Simulation summary

CdCr<sub>2</sub>Se<sub>4</sub> spinel by revPBE+D3 (remark: D3 may have made this false) → mean atomic volume 21.5 Å3/atom [measured: volume 22.07 Å³/atom (diffraction)]
InF<sub>3</sub> (indium fluoride) [R-3c] by B3LYP → formation energy from the elements -2.73 eV atom⁻¹ [measured: formation enthalpy -1189 kJ/mol]